At the HSE06@PBE level, ordered Ge0.5Sn0.5O (P4mm, no. 99) (with the lattice vectors of CdSnO2) shows a computed minimum direct band gap of 2.537 eV.
According to PBEsol, tetragonal PbTiO3 (P4mm) (+0.8% biaxial strain in the (001) plane) (remark: without LO-TO splitting) has a highest-frequency Γ mode without LO–TO splitting of 631 cm-1. In the lab, unstrained PbTiO3 (tetragonal, P4mm) shows a highest zone-centre phonon of 794 cm⁻¹ (single crystal, A1(LO3) mode, Raman).
At the PET-MAD-S 1.6 (machine-learned potential) level, Ti3P2S3 (P-62m, no. 189) ((0001) biaxial strain, ε = -1%) shows an atomic volume of 16.8 Å3/atom.
According to LDA, ordered KCaAs0.5Sb0.5 (P4mm, no. 99) has a Hill-averaged shear modulus G_H of 10.89 GPa, an aggregate Young's modulus Y (VRH) of 28.20 GPa, a stiffness matrix element C11 of 45.91 GPa, a stiffness matrix element C12 of 3.93 GPa and a stiffness matrix element C13 of 17.03 GPa.
At the PBE level, Ge7C (P-43m, no. 215) shows an atomic volume of 20.8 Å3/atom.
According to r²SCAN, Fe3Co2Ni3 (P-4m2, no. 115) has an electronic DOS in a window of about ±0.2 eV centered on the Fermi energy of 0.715 states/eV per atom, a DOS spin polarization near E_F of -59.40 % and a maximum atom-resolved spin moment of 2.894 Bohr magnetons.
At the r²SCAN level, B2 SiRu ((001) biaxial strain, ε_∥ = +1.6%, ε_⊥ = 0) shows an electronic DOS in a window of about ±0.2 eV centered on the Fermi energy of 0.114 states/eV per atom.
According to r²SCAN, FePdPt2 (I4/mmm) has a magnetization M of 1.04 Bohr magnetons per atom.
According to PET-MAD-S 1.6 (machine-learned potential), AlCu (R-3m) has an atomic volume of 13.4 Å3/atom. As measured, AlCu (C2/m) has a volume of 14.03 Å³/atom (diffraction).
At the LDA level, MgSnO2 (P3m1, no. 156) (with the lattice vectors of MgZnO2) shows an electronic DOS in a window of about ±0.2 eV centered on the Fermi energy of 0.032 states/eV per atom.
At the LDA level, Ba2BiTaO6 (P4/mmm) shows an electronic DOS in a window of about ±0.2 eV centered on the Fermi energy of 0.083 states/eV per atom.
At the PBE level, Sr2MnCoO6 (P4/mmm, no. 123) shows an a-axis lattice constant of 3.805 Å, a unit cell dimension c of 7.820 Å, a crystal density of 5.648 g/cm³ and an average nearest-neighbor distance of 2.063 Å.